Within HSE06 hybrid DFT, a neutral H vacancy in KH2N (space group P21212) (32-atom cell) is found to have a calculated widest gap near the Fermi level of 2.660 eV, a calculated gap between filled and empty levels of 2.660 eV and a net spin moment of the cell of 1 μB.
Within HSE06 hybrid DFT, a Se-on-P substitution (Se_P) (next to 1 Al and 3 Ga) in Ga2AlBP4 (space group #156) (1 in 16) (remark: doubtful: the k-mesh, or the interpolation on it, may be too coarse) is found to have a calculated widest gap near the Fermi level of 1.363 eV.
A neutral Cr vacancy defect (Vac_Cr) in Ba2CaCr2O6 (space group #139) (44-atom cell) was studied in HISS (remark: doubtful), where its calculated widest gap near the Fermi level equals 1.704 eV.
Within HSE06 hybrid DFT, a Cu-on-Zn substitution (Cu_Zn) (site 1 of 4) in Mg3HgZn4Te8 (space group #156) (1 in 12) (remark: doubtful: the run may have ended in a false, metastable or unconverged electronic or spin state) is found to have a calculated widest gap near the Fermi level of 1.399 eV, a calculated gap between filled and empty levels of 0.000 eV, a net spin moment of the cell of 0.000 μB and a largest spin moment on one atom of 0.039 μB.
Ba2HgS3 (space group Pnma) was studied in DFT-LDA, where its calculated widest gap near the Fermi level equals 1.421 eV and its calculated gap between filled and empty levels equals 1.421 eV.
Neutral O in an interstitial position (O_i) in ordered ZnS0.75Te0.25 (space group #8) (32-atom cell) was studied in B3PW91, where its calculated widest gap near the Fermi level equals 2.134 eV and its calculated gap between filled and empty levels equals 2.134 eV.
Within HSE06 hybrid DFT, an O-on-N substitution (O_N) (site 2 of 4) in ordered Sc0.625Al0.375N (space group #10) (1 in 16) is found to have a calculated widest gap near the Fermi level of 1.498 eV and a calculated gap between filled and empty levels of 0.000 eV.
Neutral F in an interstitial position (F_i) in ordered Hg0.5Zn0.5Se (space group #31) (32-atom cell) was studied in HSE06 hybrid DFT, where its calculated widest gap near the Fermi level equals 0.936 eV and its calculated gap between filled and empty levels equals 0.000 eV.
Nb2S9 (space group #2) was studied in RS-DDH, where its calculated widest gap near the Fermi level equals 2.150 eV and its calculated gap between filled and empty levels equals 2.150 eV.
Within r2SCAN meta-GGA, a neutral Cl vacancy defect (Vac_Cl) in Sb3O4Cl (space group #13) (32-atom cell) is found to have a calculated widest gap near the Fermi level of 1.938 eV and a calculated gap between filled and empty levels of 0.519 eV.
Within HSE12, a Ga-on-C substitution (Ga_C) in copper(I) tetracyanoborate (CuBC4N4) (space group #215) (1 in 16) (remark: doubtful) is found to have a calculated widest gap near the Fermi level of 2.880 eV.
Within DFT-LDA, antimony sulfide bromide (SbSBr) (space group #62) is found to have a calculated widest gap near the Fermi level of 1.557 eV and a calculated gap between filled and empty levels of 1.557 eV. As measured, SbSBr (Pnma) has a band gap of 2.2 eV (single crystal, photoconductivity spectrum).
A freestanding sheet of HfTiSnS6 was studied in HISS+SOC, where its calculated widest gap near the Fermi level equals 1.750 eV and its calculated gap between filled and empty levels equals 1.750 eV.
A Li-on-Na substitution (Li_Na) (site 2 of 2) in KNa2BiBr6 (space group #146) (1 in 6) was studied in r2SCAN meta-GGA, where its calculated widest gap near the Fermi level equals 3.880 eV and its calculated gap between filled and empty levels equals 3.880 eV.
Within r2SCAN+D4, Cd2HgS3 (space group #8) is found to have a calculated widest gap near the Fermi level of 0.994 eV and a calculated gap between filled and empty levels of 0.994 eV.
Within DFT-LDA, W3Se2Te4 (space group #156) is found to have a calculated widest gap near the Fermi level of 0.439 eV and a calculated gap between filled and empty levels of 0.439 eV.
Within SOGGA11-X, Ba2BiTaO6 (space group #148) is found to have a calculated widest gap near the Fermi level of 5.512 eV and a calculated gap between filled and empty levels of 5.512 eV. As measured, Ba2BiTaO6 (R-3) has a band gap of 3.2 eV (film, 40 nm, optical absorption).
The neutral Cl self-interstitial (Cl_i) in KNiRhCl6 (space group #149) (27-atom cell) was studied in r2SCAN meta-GGA, where its calculated widest gap near the Fermi level equals 1.655 eV and its calculated gap between filled and empty levels equals 0.394 eV.
An Al-on-In substitution (Al_In) in Na3Ca3InP4 (space group #186) (1 in 4) was studied in HISS+SOC, where its calculated widest gap near the Fermi level equals 1.956 eV and its calculated gap between filled and empty levels equals 1.956 eV.
Within SCAN+rVV10, neutral Sb on the Bi site (Sb_Bi) (site 3 of 3) in Sc2Bi3SbTe9 (space group #1) (30-atom cell) is found to have a calculated widest gap near the Fermi level of 0.901 eV and a calculated gap between filled and empty levels of 0.901 eV.
Within HSE06 hybrid DFT, a Si-on-Hf substitution (Si_Hf) in cotunnite hafnium dioxide (1 in 16) is found to have a calculated widest gap near the Fermi level of 5.049 eV and a calculated gap between filled and empty levels of 5.049 eV. When undoped HfO2 (phase not stated) is measured, the band gap is 5.8 eV.
In2Ga5P6As (space group #1) was studied in mBEEF, where its calculated widest gap near the Fermi level equals 1.479 eV and its calculated gap between filled and empty levels equals 1.479 eV.
A neutral Se vacancy in Cd3Se2Te (space group I-4m2) (30-atom cell) was studied in r2SCAN meta-GGA, where its calculated widest gap near the Fermi level equals 1.396 eV and its calculated gap between filled and empty levels equals 1.396 eV.
A Se-on-S substitution (Se_S) in SrTlSCl (space group #160) (1 in 7) was studied in mBJ, where its calculated widest gap near the Fermi level equals 3.703 eV and its calculated gap between filled and empty levels equals 3.703 eV.